Relaxed structures from a DFT study of interstitial Al in Te (P3121)

They can include metastable forms and reference structures, such as a clean host or a free molecule. Learned potentials proposed many of the starting structures, and made any amorphous part.

A periodic cell (AlTe54, charge -1), relaxed in r2SCAN+rVV10 with forces of up to 0.12 eV/Å left:
55
Lattice="-13.4167 0 0 -6.7084 -11.6192 0 -6.7084 3.8731 11.8911" pbc="T T T"
Te -18.496 -9.177 0.004
Te -13.997 -8.792 0.044
Te -11.752 -4.981 0.013
Te -2.862 -4.819 0.01
Al -16.334 -8.816 1.401
Te -7.71 -0.199 1.892
Te -12.24 -0.114 1.934
Te -3.3 -0.049 1.917
Te -7.757 -7.787 1.976
Te -9.974 -3.888 2.005
Te -5.703 -3.776 2.022
Te -14.346 -3.676 1.959
Te -12.06 -7.724 2.135
Te -16.543 -6.551 2.55
Te -16.207 -10.378 3.524
Te -16.173 -2.76 3.907
Te -5.053 0.944 3.901
Te -13.985 0.958 3.894
Te -9.518 -6.759 3.961
Te -11.701 -2.845 3.973
Te -7.512 -2.704 3.992
Te -13.615 -6.632 4.105
Te -18.899 -6.446 4.095
Te -18.492 -8.71 5.83
Te -14.022 -8.928 5.94
Te -16.189 -4.859 5.93
Te -18.531 -1.179 5.923
Te -13.965 -1.097 5.948
Te -22.987 -8.975 5.973
Te -7.522 -4.976 6.008
Te -9.622 -1.214 5.959
Te -11.675 -5.117 6.05
Te -16.712 -7.676 7.834
Te -7.775 -0.096 7.825
Te -21.155 -7.887 7.891
Te -14.386 -3.86 7.945
Te -19.013 -3.844 7.939
Te -16.679 -0.068 7.904
Te -12.095 -0.071 7.889
Te -12.287 -7.875 7.958
Te -9.921 -3.997 8.049
Te -22.967 -6.793 9.815
Te -18.492 -6.762 9.808
Te -14.167 -6.814 9.793
Te -18.462 0.981 9.847
Te -13.95 0.987 9.792
Te -9.527 1.024 9.76
Te -16.192 -2.849 9.859
Te -20.72 -2.723 9.856
Te -11.7 -3.042 9.999
Te -16.273 2.659 11.817
Te -11.796 2.701 11.823
Te -7.417 2.696 11.816
Te -16.257 -5 11.872
Te -14.049 -1.094 11.874

A periodic cell (AlTe117, charge -1), relaxed in r2SCAN+rVV10:
118
Lattice="11.1806 11.6192 5.9455 -11.1806 11.6192 -5.9455 -6.7084 11.6192 11.8911" pbc="T T T"
Te -10.012 11.588 -3.969
Te -7.211 12.995 -2.497
Te -5.248 8.88 -1.845
Te -10.021 16.637 -1.756
Te -4.649 16.551 -1.819
Te -5.143 6.699 0.034
Te -0.662 6.742 0.042
Te -2.888 10.549 0.017
Te -7.354 10.553 0.025
Te -5.021 14.411 0.049
Te -0.602 14.421 0.022
Te -9.567 14.481 -0.002
Te -7.2 18.437 -0.013
Te -2.716 18.275 0.085
Te -12.045 18.479 0.088
Te -0.696 22.148 0.051
Te 3.393 11.63 1.947
Te -1.106 3.848 1.984
Te -3.375 7.768 2.003
Te -5.596 11.617 1.959
Te -1.102 11.642 1.998
Te -12.265 15.537 1.985
Te -7.815 15.528 1.983
Te 1.167 15.474 2.003
Te -14.553 19.413 2.027
Te -10.088 19.367 1.982
Te -5.471 19.36 2.008
Te -3.307 23.23 2
Te 0.979 7.894 2.056
Te -3.285 15.463 2.059
Te -0.986 19.413 2.097
Te 3.411 19.364 2.054
Te 3.507 5.251 2.711
Te -2.917 4.921 3.948
Te -5.153 8.837 3.97
Te -0.805 8.93 4.015
Te 3.929 8.904 3.963
Te 1.621 12.637 3.961
Te -7.36 12.655 3.971
Te -2.881 12.693 3.988
Te 6.045 12.65 3.962
Te -9.584 16.537 3.986
Te -5.099 16.516 4.012
Te -0.612 16.522 3.988
Te 3.821 16.511 3.987
Te -7.302 20.337 3.982
Te -11.821 20.393 3.993
Te -2.839 20.402 4.013
Te -9.525 24.141 3.97
Te -5.113 24.276 3.97
Te -0.583 24.258 3.967
Te 1.69 20.428 4.059
Te 1.625 10.566 5.937
Te -14.037 22.123 5.916
Te -7.289 26.066 5.932
Te -2.853 26.101 5.932
Te -2.934 10.645 5.986
Te 6.083 10.592 5.957
Te -5.125 14.44 5.991
Te -0.652 14.429 5.973
Te 3.806 14.428 5.969
Te -9.59 14.463 5.966
Te 8.272 14.455 5.958
Te -11.816 18.332 6.003
Te -7.31 18.292 5.992
Te -2.841 18.312 5.969
Te 1.641 18.261 6.003
Te -9.495 22.072 5.967
Te -5.074 22.224 5.964
Te -0.551 22.211 5.957
Al -14.076 26.282 7.386
Te -12.149 23.095 7.823
Te -1.082 11.594 7.935
Te 3.437 11.553 7.916
Te 5.602 15.447 7.929
Te -1.017 19.345 7.927
Te -7.729 23.175 7.935
Te 1.312 23.177 7.887
Te -3.273 23.321 7.901
Te -5.479 27.104 7.89
Te -5.664 11.604 7.975
Te -7.822 15.481 7.973
Te -3.334 15.466 7.967
Te 1.069 15.474 7.986
Te 3.423 19.224 7.984
Te -5.529 19.339 7.969
Te -10.105 19.388 8.013
Te -9.746 27.124 8.06
Te -2.803 20.484 9.829
Te -7.517 12.562 9.923
Te -2.886 12.604 9.908
Te -9.609 16.549 9.932
Te 3.815 16.555 9.894
Te -0.696 16.656 9.918
Te 1.627 20.349 9.919
Te -7.343 20.394 9.923
Te -9.527 24.207 9.911
Te -5.073 24.303 9.88
Te -0.536 24.294 9.852
Te -7.234 28.115 9.903
Te -2.87 28.163 9.914
Te -5.044 16.468 10.003
Te -5.174 32.018 9.98
Te -0.621 22.251 11.845
Te -5.035 14.288 11.872
Te 1.633 18.32 11.924
Te 6.056 18.366 11.894
Te -2.866 18.545 11.912
Te -5.12 22.225 11.866
Te 3.787 22.192 11.891
Te -2.857 26.075 11.885
Te -0.556 14.559 11.966
Te -5.095 29.944 11.958
Te -0.964 19.579 13.849
Te 3.432 19.36 13.897
Te 1.149 23.234 13.889
Te -1.096 27.099 13.887
Te 1.648 20.341 15.905

A periodic cell (AlTe54, charge -1), relaxed in HSE06:
55
Lattice="-13.4167 0 0 -6.7084 -11.6192 0 -6.7084 3.8731 11.8911" pbc="T T T"
Te -11.735 -4.96 0.002
Te -2.842 -4.748 0.037
Te -14.002 -8.708 0.058
Al -16.338 -8.716 1.415
Te -7.768 -7.822 1.922
Te -7.761 -0.223 1.867
Te -12.256 -0.141 1.922
Te -3.323 -0.063 1.919
Te -10.015 -3.919 1.994
Te -14.378 -3.715 1.963
Te -12.091 -7.784 2.087
Te -5.774 -3.778 2.057
Te -16.576 -6.475 2.631
Te -16.176 -10.349 3.449
Te -9.478 -6.818 3.899
Te -16.132 -2.787 3.916
Te -13.931 0.899 3.895
Te -5.041 0.899 3.897
Te -11.7 -2.937 3.995
Te -7.555 -2.715 4.035
Te -13.571 -6.763 4.102
Te -18.915 -6.53 4.072
Te -18.489 -8.697 5.845
Te -22.947 -8.887 5.922
Te -13.996 -8.921 5.929
Te -16.155 -4.836 5.922
Te -18.497 -1.12 5.918
Te -7.52 -4.854 6.04
Te -13.909 -1.075 5.951
Te -9.577 -1.115 5.985
Te -11.626 -5.046 6.057
Te -16.789 -7.686 7.833
Te -21.209 -7.866 7.877
Te -12.326 -7.893 7.948
Te -14.451 -3.887 7.93
Te -16.729 -0.071 7.886
Te -12.103 -0.094 7.896
Te -7.798 -0.139 7.875
Te -19.108 -3.858 7.953
Te -9.966 -3.996 8.061
Te -14.129 -6.861 9.794
Te -22.942 -6.836 9.825
Te -18.508 -6.807 9.83
Te -18.448 0.925 9.85
Te -13.917 0.95 9.804
Te -9.499 1.016 9.786
Te -16.204 -2.89 9.852
Te -20.766 -2.689 9.857
Te -11.702 -3.079 10.021
Te -16.234 -4.961 11.837
Te -16.244 2.685 11.816
Te -11.749 2.738 11.821
Te -7.372 2.73 11.827
Te -25.159 -5.265 11.861
Te -14.019 -1.021 11.885

A periodic cell (AlTe54, charge -1), relaxed in DD-RSH-CAM:
55
Lattice="-13.4167 0 0 -6.7084 -11.6192 0 -6.7084 3.8731 11.8911" pbc="T T T"
Te -13.993 -8.766 0.048
Te -11.745 -4.971 0.007
Te -2.853 -4.792 0.019
Al -16.338 -8.775 1.412
Te -7.728 -0.211 1.884
Te -12.243 -0.117 1.924
Te -3.314 -0.059 1.918
Te -7.766 -7.794 1.96
Te -9.992 -3.898 1.997
Te -5.726 -3.785 2.029
Te -14.36 -3.694 1.951
Te -12.067 -7.746 2.119
Te -16.551 -6.494 2.586
Te -16.194 -10.385 3.499
Te -9.504 -6.781 3.939
Te -16.15 -2.777 3.912
Te -13.961 0.939 3.894
Te -5.047 0.928 3.903
Te -11.701 -2.886 3.982
Te -7.528 -2.709 3.999
Te -13.601 -6.687 4.11
Te -18.902 -6.466 4.086
Te -18.502 -8.689 5.841
Te -14.012 -8.92 5.941
Te -16.177 -4.845 5.934
Te -18.522 -1.152 5.922
Te -13.939 -1.089 5.944
Te -22.968 -8.937 5.953
Te -7.511 -4.928 6.017
Te -9.601 -1.191 5.978
Te -11.655 -5.095 6.054
Te -16.742 -7.678 7.83
Te -7.784 -0.106 7.844
Te -21.179 -7.88 7.888
Te -14.414 -3.874 7.938
Te -19.055 -3.849 7.944
Te -16.704 -0.066 7.889
Te -12.103 -0.081 7.894
Te -12.302 -7.884 7.954
Te -9.934 -4.003 8.051
Te -22.962 -6.809 9.819
Te -18.49 -6.78 9.819
Te -14.16 -6.844 9.787
Te -13.943 0.971 9.802
Te -9.518 1.026 9.77
Te -16.197 -2.86 9.857
Te -20.739 -2.717 9.862
Te -18.451 0.959 9.851
Te -11.7 -3.065 10.001
Te -16.262 2.675 11.82
Te -11.78 2.715 11.821
Te -7.403 2.706 11.824
Te -25.19 -5.298 11.865
Te -16.237 -4.983 11.855
Te -14.042 -1.063 11.882

A periodic cell (AlTe54, charge -2, atomic moments summing to 0.6 μB), relaxed in r2SCAN+rVV10:
55
Lattice="-13.4167 0 0 -6.7084 -11.6192 0 -6.7084 3.8731 11.8911" pbc="T T T"
Te -18.442 -9.171 0.036
Te -2.811 -4.775 0.016
Te -14.057 -8.883 0.102
Al -16.311 -8.803 1.495
Te -7.755 -7.783 1.945
Te -14.298 -3.68 1.947
Te -7.786 -0.269 1.912
Te -12.212 -0.136 1.94
Te -3.298 -0.013 1.91
Te -10.027 -3.955 1.983
Te -5.727 -3.77 2.027
Te -12.143 -7.758 2.053
Te -16.528 -6.508 2.606
Te -16.226 -10.418 3.578
Te -9.527 -6.743 3.902
Te -16.118 -2.76 3.888
Te -13.946 0.959 3.889
Te -5.053 0.983 3.884
Te -11.681 -2.907 4.013
Te -7.571 -2.675 3.986
Te -13.581 -6.638 4.109
Te -18.921 -6.455 4.072
Te -18.502 -8.698 5.849
Te -22.964 -8.917 5.929
Te -16.13 -4.846 5.936
Te -5.107 -1.144 5.891
Te -14.08 -9.043 6.008
Te -7.533 -4.929 6.022
Te -9.65 -1.248 5.992
Te -13.922 -1.099 5.955
Te -11.654 -5.202 6.09
Te -16.741 -7.641 7.834
Te -7.781 -0.047 7.801
Te -21.196 -7.871 7.891
Te -12.301 -7.914 7.941
Te -14.357 -3.868 7.937
Te -19.038 -3.811 7.909
Te -16.707 -0.055 7.869
Te -12.089 -0.077 7.907
Te -9.887 -4.005 8.085
Te -22.969 -6.793 9.825
Te -14.125 -6.813 9.784
Te -18.526 -6.709 9.797
Te -16.186 -2.839 9.828
Te -20.719 -2.617 9.782
Te -18.464 0.973 9.824
Te -13.945 0.999 9.801
Te -9.525 1.067 9.765
Te -11.672 -3.052 10.041
Te -16.222 -4.983 11.823
Te -16.315 2.584 11.84
Te -7.382 2.712 11.826
Te -11.775 2.764 11.811
Te -18.514 -1.204 11.869
Te -14.031 -1.069 11.875
